formula	space group	system	method	result	experiment
CoCu2Ge	Pmmn, no. 59	-	r²SCAN	net magnetic moment μ 0.00 μB/atom	-
AgZn2AlS4	I-42m	(102) surface	r²SCAN	valence band maximum below the vacuum level 6.07 eV	-
AlGaLi2S5Zn	C2, no. 5	-	HSE06	calculated band gap Eg 4.15 eV	-
Fe3Se4	Fd-3m	-	r²SCAN	net magnetic moment μ 0.55 μB/atom	Fe3Se4 (C2/m): saturation moment per atom 0.09857 μB (experimental value quoted from Adachi 1961)
Hf2NPb2	P-3m1, no. 164	-	r²SCAN	elastic shear modulus 28 GPa; elastic modulus (E) 72 GPa	-
MnO7P2	P-1, no. 2	-	r²SCAN+U	net magnetic moment μ 0.00 μB/atom	-
Bi2NiRhY2	P-4m2, no. 115	(001) surface, nonmagnetic calculation	r²SCAN	electron work function 3.85 eV	-
N32Si15Tc	R-3, no. 148	-	r²SCAN	elastic shear modulus 339 GPa; elastic modulus (E) 765 GPa	-
Pb3HgRu4O14	Pmna	-	r²SCAN	V/N 12.5 Å3/atom	-
LaSnGe	Cmcm	-	r²SCAN	V/N 27.6 Å3/atom	-
AlAs4LiSi2	I-4, no. 82	Cu-on-Li substitution	the study of a defect (r²SCAN, against HSE06's band edges)	defect formation energy at mid-gap under the most favorable growth conditions -0.15 eV	-
Gd2BeO4	Pnma	-	HSE06	E_form -3.33 eV/atom	-
C4Hf2NTiZr2	C2/m, no. 12	-	r²SCAN	net magnetic moment μ 0.00 μB/atom	-
O4Y2	C2/m, no. 12	-	r²SCAN+rVV10	average surface energy of the equilibrium crystal shape 1.21 J/m^2; Wulff area fraction of the main facet family 55 %; Wulff shape flatness 1.03; elongation of the equilibrium crystal habit 1.11; sphericity of the equilibrium crystal shape 0.85; energy of formation of a 5 nm nanocrystal -3.160 eV/atom	-
Cu4MgTh	F-43m, no. 216	-	r²SCAN	net magnetic moment μ 0.00 μB/atom	-
BiGe11O48TaTi11	Amm2, no. 38	-	HSE06	net magnetic moment μ 0.00 μB/atom	-